Within MACE-MPA-0 (machine-learned potential), Mg₃BIn [Pm3̄m] (remark: without LO-TO splitting) is found to have a highest zone-center phonon frequency of 504 cm-1.
3C-SiC (uniaxially strained by +2% along [001], zero transverse strain) was studied in MACE-MPA-0 (machine-learned potential), where its energy relative to the unstrained cell equals 4.440 meV/atom and its uniaxial stress, positive in tension equals 6.720 GPa.
Within PBEsol, collinsite (Ca₂MgH₄P₂O₁₀) ((001)-plane biaxial strain: +1%) is found to have a mean electron effective mass of 0.47 m_e.
When unstrained CdTe (F-43m) is measured, the band gap is 1.5 eV (bulk). CdTe (+1% uniaxial deformation along [001]) was studied in GW (G₀W₀@PBE), where its computed band gap equals 1.24 eV.
PdCu2Sn [P-6m2] was studied in PET-OMat-S (machine-learned potential), where its volume equals 17.2 Å³/atom.
Within PBEsol, ordered Si₀.₂₅Ge₀.₇₅ [P4̄m2] ((001)-plane biaxial strain: -1%) is found to have a volume of 21.7 Å³/atom.
A nanosheet of MoSeTe (uniaxial strain of -0.75% in the sheet plane, transverse to the shortest primitive vector) was studied in revPBE, where its mean electron effective mass equals 0.62 m_e.
Experiment gives ThGa (Pnma) a = 16.346, b = 4.136, c = 6.053 Å (diffraction, on the paper's own axes). ThGa [Pnma] was studied in r2SCAN, where its lattice constant a equals 16.42 Å, its lattice constant b equals 4.126 Å, its lattice constant c equals 6.073 Å, its density equals 9.743 g/cm³, its mean distance to the nearest neighbour equals 2.875 Å and its shortest distance from Th to its first shell of neighbours equals 3.124 Å.
tetragonal CsO2 [I4/mmm] was studied in PBE, where its density of states within about 0.2 eV of the Fermi level equals 2.241 states/eV per atom and its mean Fermi velocity equals 0.839 10⁵ m/s.
ordered Sn₀.₄Ge₀.₆Se [C2/m] was studied in PBE, where its volume equals 24.7 Å³/atom.
CuAu-ordered In₀.₅Ga₀.₅Sb (+1.2% uniaxial deformation along [100]) was studied in MACE-MPA-0 (machine-learned potential), where its lowest optical phonon at the zone centre (negative if imaginary) equals 50.76 cm⁻¹.
rutile SnO₂ [P4₂/mnm] ((001)-plane biaxial strain: +2%) was studied in LDA, where its mean in-plane stress, positive in tension equals 5.879 GPa.
Experimentally, GeHfO4 (I41/a) has a volume of 10.34 Å³/atom (diffraction). Within r2SCAN, GeHfO₄ [P3̄m1] (P3m1 ordering, 25% unlike pairs) is found to have a volume of 24.8 Å³/atom.
Within WC, K₄AgInH₈ [Cmmm] is found to have a density of states within about 0.4 eV of the Fermi level of 0.302 states/eV per atom.
TiWO4 [Cmmm] was studied in PBE, where its lattice constant a equals 6.676 Å, its lattice constant b equals 6.917 Å, its lattice constant c equals 2.870 Å, its density equals 7.411 g/cm³, its mean distance to the nearest neighbour equals 1.989 Å and its shortest distance from W to its first shell of neighbours equals 1.968 Å.
Al₂NP [R3m] was studied in LAK (remark: doubtful: it includes the strain energy of another functional's geometry), where its formation energy equals -0.78 eV/atom.
In the lab, unstrained MgS (Fm-3m) shows a density of 2.66 g/cm³ (calculated from X-ray cell). Within PBEsol, rock-salt MgS [Fm3̄m] ((001)-plane biaxial strain: -1%) is found to have a density of 2.733 g/cm³, a mean distance to the nearest neighbour of 2.564 Å, a shortest distance from S to its first shell of neighbours of 2.564 Å, a longest distance from S to its first shell of neighbours of 2.604 Å and a strain normal to the (001) plane of 0.545 %.
Experiment gives KCl (Fm-3m) an electron mass of 0.9 m_e (polaron mass, approximate, cyclotron resonance). KCl was studied in optB88-vdW, where its mean electron effective mass equals 0.45 m_e.
Within PBEsol, PdMg [P4/mmm] (remark: without LO-TO splitting) is found to have a highest zone-center phonon frequency of 258 cm-1.
ordered Si₀.₅Sn₀.₅ [Pmma] ((001)-plane biaxial strain: +0.75%) was studied in PET-MAD-S 1.6 (machine-learned potential), where its lowest optical phonon at the zone centre (negative if imaginary) equals 77.77 cm⁻¹.
Experiment gives CuCl (F-43m) a bulk modulus of 39.8 GPa (from measured elastic constants). Within PBEsol+D3(BJ), nantokite (CuCl) (initially cubic ZB) is found to have a bulk modulus of 67 GPa.
Within PW91, InGaNSb [R3m] is found to have a volume of 23.0 Å³/atom.
Na₂ScBiSb [P4/nmm] (+2.4% equibiaxial strain in (001), other strain components zero) was studied in PBEsol, where its mean distance to the nearest neighbour equals 3.103 Å, its shortest distance from Bi to its first shell of neighbours equals 3.071 Å and its longest distance from Bi to its first shell of neighbours equals 3.520 Å.
Within GFN1-xTB (tight binding), Al₃PAs₂ [P3m1] (under 2 GPa) is found to have a volume of 20.9 Å³/atom.